Sc6Co7Al16 in Fm-3m, No. 225
functional: DFT (PBE)
largest atomic spin magnetic moment: 0.000 Bohr magnetons

h-tungsten(VI) oxide in P6/mmm, No. 191
functional: DFT (PBE)
atomic volume: 15 Å³ per atom
expt.: volume = 14.99 Å³/atom (diffraction)